First-principles data

We ran r2SCAN meta-GGA on a Rb2PdF3Cl(110) slab (No. 38) (8.9 Å film) and found that its ionization potential (IP) is 4.91 eV.
We ran DFT-LDA on an ordered In0.5Ga0.5Sb(110) slab (No. 26) (11.6 Å film) and found that its ionization potential (IP) is 4.72 eV.
We ran r2SCAN meta-GGA on a two-dimensional (2D) nanosheet of Mo2SSe2Te (No. 12) (2 layers) and found that its ionization potential (IP) is 5.83 eV.
Experiment gives ZrSe2 (P-3m1) an ionisation energy of 6.12 eV (single crystal, (001) face, photoemission). When a two-dimensional (2D) nanosheet of ZrSe2 (No. 186) (4 layers) is calculated with DFT-LDA (remark: doubtful), the ionization potential (IP) is 5.65 eV.
We ran rVV10 on a two-dimensional (2D) nanosheet of PtPdSe4 (No. 12) (1 layer) and found that its ionization potential (IP) is 5.68 eV.
We ran r2SCAN meta-GGA on neutral Pt_{Se} (next to 2 Pt and 1 Te) in a sheet of PtTeSe4 (36-atom cell) (remark: doubtful) and found that its ionization potential (IP) is 5.17 eV.
When an OI-HfO2(010) slab (10.0 Å film) is calculated with N12, the ionization potential (IP) is 7.03 eV.
When a slab model of the (111) surface of Fr2PtI6 (about 13 Å thick (on the ordered crystal's own axes), with Rb for the outermost Fr) is calculated with r2SCAN meta-GGA, the ionization potential (IP) is 5.78 eV.
We ran r2SCAN meta-GGA on a LaLuO3(11-20) slab (No. 194) (5.7 Å film) and found that its ionization potential (IP) is 4.29 eV.
When the (11-20) surface of Ga3AlP2Sb2 (P3m1) (4.1 Å film) is calculated with HSE06 hybrid DFT, the ionization potential (IP) is 5.81 eV.
We ran r2SCAN meta-GGA on the (010) surface of AlNbO4 (P21212) (4.9 Å film) and found that its ionization potential (IP) is 6.79 eV.
When a two-dimensional (2D) nanosheet of InGaSTe (No. 160) (1 layer) is calculated with optB88-vdW (remark: doubtful), the ionization potential (IP) is 6.29 eV.
When a Cs2Cd2SnTe4(010) slab (No. 12) (9.3 Å film) is calculated with DFT (PBEsol), the ionization potential (IP) is 3.99 eV.
When the (110) surface of InAlBi2 (I-42d) (4.6 Å film) is calculated with r2SCAN meta-GGA, the ionization potential (IP) is 4.71 eV.
We ran TM on a sheet of SnGeS2Se2 (Cm) (2 layers) (remark: doubtful) and found that its ionization potential (IP) is 5.72 eV.
We ran r2SCAN meta-GGA on a zircon-type YbVO4(110) slab (7.4 Å film) (remark: doubtful; 4f levels left out) and found that its ionization potential (IP) is 7.92 eV.
We ran HSE06 hybrid DFT on a Na2CdTiO4(100) slab (No. 82) (5.1 Å film) and found that its ionization potential (IP) is 5.88 eV.
We ran r2SCAN meta-GGA on a LiSbO3(11-20) slab (No. 167) (10.4 Å film) and found that its ionization potential (IP) is 7.70 eV.
When a GaAl2BN4(100) slab (No. 82) (8.5 Å film) is calculated with r²SCAN+D3(BJ)-ATM (remark: doubtful: a missing or small moment may come from starting with too little spin, or none), the ionization potential (IP) is 5.96 eV.
When a MgInBr3(001) slab (No. 62) (7.6 Å film) is calculated with DFT (PBEsol), the ionization potential (IP) is 6.05 eV.
When a two-dimensional (2D) nanosheet of MgMn2Cl6 (No. 12) (1 layer) is calculated with r2SCAN meta-GGA (remark: not the ground state), the ionization potential (IP) is 6.90 eV.
When the (100) surface of Pb3CdS4 (Imm2) (6.1 Å film) is calculated with HSE12+SOC, the ionization potential (IP) is 5.39 eV.
When a Rh2O3(II)-type Ga2O3(010) slab (5.0 Å film) is calculated with DFT (PBEsol), the ionization potential (IP) is 6.57 eV.
When SnS2 (P-3m1) is measured, the ionisation energy is 6.54 eV. When a two-dimensional (2D) nanosheet of berndtite (SnS2) (No. 164) (3 layers) is calculated with r²SCAN+rVV10, the ionization potential (IP) is 7.06 eV.